Calculated properties

monoclinic AlCaN<sub>3</sub>Si [Cc]
functional: HSE06+D3
lattice parameter a: 9.765 Å
length of lattice vector b: 5.599 Å
c lattice constant: 4.987 Å
lattice parameter β: 90.20 degrees

pyrite-type As<sub>2</sub>Si [Pa-3]
functional: r2SCAN
lattice parameter a: 6.056 Å
experiment: a = 6.023 Å (diffraction)

B2 NiAl [Pm-3m]
functional: PBE+D3
lattice parameter a: 2.857 Å
experiment: a = 2.88 Å (CsCl type, 298 K)

Heusler-type Mn<sub>3</sub>Si
functional: HSEsol
lattice parameter a: 6.089 Å
experiment: a = 5.722 Å (BiF3 type, superstructure cell)